tetragonal WMoGeSi₃ [P4mm], Zn replacing Si (next to 4 Ge, 4 Mo, 1 Si and 1 W), 16.7% Zn doping, +2% biaxial strain in the (001) plane by DFT (LDA) => unit-cell parameter a 3.277 angstrom, c lattice constant 7.938 angstrom, mean dopant–neighbour distance over the 10 closest atoms 2.677 angstrom, relative variation of the volume per atom 1.453 %
Bi₂Te₃, two-dimensional (2D) nanosheet by HSE06@PBE => calculated bandgap energy 1.50 eV
(112̄0) trigonal Ga₂PSb surface [P3m1], film 4.1 angstroms in thickness by DFT-PBEsol => ⟨dNN⟩ 2.369 angstrom, separation of the film's two opposite outermost atomic planes 2.958 angstrom, shortest interatomic distance 2.291 angstrom
(100) orthorhombic PtNiSi₂ surface [Pmn2₁], film 3.5 angstroms in thickness by DFT-PBEsol => work function Φ 4.72 eV
hR3-CaSi₂, Ga replacing Si, doped at 1 in 32, biaxially strained by -1.2% in the (0001) plane by DFT-r2SCAN => near-Fermi-level density of states (DOS, window half-width ≈ 0.4 eV) 0.145 states/eV per atom
WMoO₄, two-dimensional (2D) nanosheet by DFT-PBEsol => EA 5.34 eV
rhombohedral HfZr₂Se₆ [R3̄], two-dimensional (2D) nanosheet, 1 layer thick by r²SCAN+D3(BJ) => calculated bandgap energy 0.88 eV
TaNbWP3 [P3m1], neutral Nb-on-Ta antisite, 24-atom cell, from the pure elements by DFT-PBE => energy of formation -0.22 eV
(110) zinc-blende ZnTe surface, film 8.7 angstroms in thickness by DFT-PBE => calculated Eg (direct) 1.738 eV; vs measured: bulk ZnTe (cubic, F-43m): band gap 2.26 eV (300 K)
orthorhombic Na₂AgSb [Cmcm], Ge replacing Sb, 12.5% Ge doping by DFT-PBE => net μ_spin per cell 0.925 μ_B, highest spin magnetic moment among all atomic sites 0.189 μ_B
YInAl2O6 [R32] by DFT (LDA) => volume 9.7 Å³ per atom
(100) orthorhombic Ni₂GeSi surface [Pmn2₁], film 6.7 angstroms in thickness by DFT-PBEsol => ⟨dNN⟩ 2.273 angstrom, separation of the film's two opposite outermost atomic planes 5.128 angstrom, shortest interatomic distance 2.226 angstrom
(100) orthorhombic TiSi surface [Cmmm], film 9.0 angstroms in thickness by DFT-PBE => surface energy γ 1.64 J/m^2
rhombohedral GeS [R3m], two-dimensional (2D) nanosheet, 1 layer thick by rev-vdW-DF2 => ⟨dNN⟩ 2.420 angstrom, vertical distance between the top and bottom atoms 1.365 angstrom, unit-cell parameter a 3.460 angstrom
(110) monoclinic LiAsSe₂ surface [C2/m], film 10.8 angstroms in thickness by DFT-r2SCAN => ionization energy 5.25 eV
Sn4Se7S [P3m1] by rVV10 (remark: doubtful: the gap is so narrow that the bands may be inverted) => orientationally averaged effective hole mass (harmonic average) 0.580 m0
tetragonal NiCo₂S₄ [I4₁/amd], neutral vacancy on the Ni sublattice, supercell size: 28 atoms, reference: pure elements by DFT (LDA) (remark: doubtful: it includes the strain energy of another functional's geometry) => energy of formation 1.84 eV
Janus SnSSe, two-dimensional (2D) nanosheet, 1 layer thick by PBE+D3(BJ) (remark: doubtful) => ionization energy 6.30 eV
Cd3SSeTe [P3m1] by DFT-PBEsol => unit-cell parameter a 4.336 angstrom, c lattice constant 10.66 angstrom
(110) B2 RhAl surface [Pm3̄m], film 17.0 angstroms in thickness by optB86b-vdW (remark: doubtful: it includes the strain energy of another functional's geometry) => surface energy γ 2.08 J/m^2
(112̄0) rhombohedral CoNiGeSi₃ surface [R3m], film 3.9 angstroms in thickness by PET-OMat-S (machine-learned potential) => surface energy γ 1.28 J/m^2
(112̄0) trigonal Li₅Al₄ surface [P3̄m1], film 6.7 angstroms in thickness by PBE+D3(BJ) => work function Φ 4.00 eV
SnGe [F-43m], (110) surface, 10.8 Å film, hydrogen-capped by MS2 => ionization energy 4.61 eV
thenardite (Na₂SO₄), (001)-oriented surface, film 15.6 angstroms in thickness by HSE06@PBE => calculated Eg (direct) 6.495 eV
trigonal MoSTe [P3̄m1], two-dimensional (2D) nanosheet, 3-layer by PBE+D3(BJ) (remark: doubtful) => ionization energy 3.65 eV
Ca3MgO4 [Pm-3m] by DFT-PBE => density 3.299 g/cm^3, ⟨dNN⟩ 2.358 angstrom, unit-cell parameter a 4.717 angstrom, mean interatomic distance between calcium and its 6 nearest neighbouring atoms 2.358 angstrom, mean interatomic distance between magnesium and its 6 nearest neighbouring atoms 2.358 angstrom
monoclinic Si₄GeSn₃ [P2], Sb replacing Sn (next to 2 Si and 2 Sn), on 1 of 12 sublattice sites by DFT-PBE => unit-cell parameter a 5.923 angstrom, unit-cell edge length b 5.957 angstrom, c lattice constant 5.955 angstrom, mean dopant–neighbour distance over the 4 closest atoms 2.736 angstrom, relative variation of the volume per atom 0.150 %
monoclinic Ge₄S₂SeTe [Pm], neutral vacancy on the Ge sublattice (site 1 of 4), 32-atom simulation cell by DFT (LDA) (remark: doubtful: the moment doesn't fit the electron count, so bands are partly filled on this k-mesh) => net μ_spin per cell 0.658 μ_B, highest spin magnetic moment among all atomic sites 0.195 μ_B
zinc-blende AgBr by DFT (LDA) => volume 27.5 Å³ per atom; vs measured: AgBr (Fm-3m): volume 24.07 Å³/atom (diffraction)
(110) tetragonal Mg₃ZnO₄ surface [P4/mmm], film 8.5 angstroms in thickness by PBE+D3(BJ) => ionization energy 4.84 eV
Al2TeSe, Sn substituting for Al (next to 1 Al and 3 Te) in a sheet, 1 in 18 by revPBE+D3 (remark: doubtful) => net μ_spin per cell 1 μ_B
(010) orthorhombic SnGe₂C₃ surface [Imm2], slab thickness 15.0 Å, H-passivated by DFT-r2SCAN => EA 2.50 eV